DFT results

Calculations on Cu₂Ca₃ (space group Cmc2₁, orthorhombic) with r²SCAN+rVV10 yield a cell volume per atom of 27 Å³ per atom. With r²SCAN+rVV10, we obtain for β-cesium monoantimonide (space group P2₁/c, monoclinic) a cell volume per atom of 45 Å³ per atom. Experiment gives CsSb (P21/c) a volume of 45.71 Å³/atom (diffraction). With r2SCAN, we obtain for SnAu₄Ba (space group Cmcm, orthorhombic) a cell volume per atom of 25 Å³ per atom. With r²SCAN+U, we obtain for YW4O12 (space group Fmmm) a cell volume per atom of 13 Å³ per atom. With r2SCAN, we obtain for GaNiV₆ (space group Pm3̄, cubic) a cell volume per atom of 13 Å³ per atom. Calculations on Al₂Ag₈Mg (space group C2/m, monoclinic) with r2SCAN yield a cell volume per atom of 17 Å³ per atom. Calculations on HgTlNaS₂ (space group C2/m, monoclinic) with r²SCAN+rVV10 yield a cell volume per atom of 26 Å³ per atom. Calculations on Mo2CuGa5 (space group P-4m2) with r2SCAN yield a cell volume per atom of 14 Å³ per atom. Calculations on Al₂Sc₆O (space group Fm3̄m, cubic) with r2SCAN yield a cell volume per atom of 19 Å³ per atom. With r2SCAN, we obtain for ZnAu₂Sc (space group P4/mmm, tetragonal) a cell volume per atom of 17 Å³ per atom. With r2SCAN, we obtain for AuPdRhHf (space group Pmmm, orthorhombic) a cell volume per atom of 16 Å³ per atom. Calculations on C14H14INO (space group P21) with r²SCAN+rVV10 yield a cell volume per atom of 10 Å³ per atom.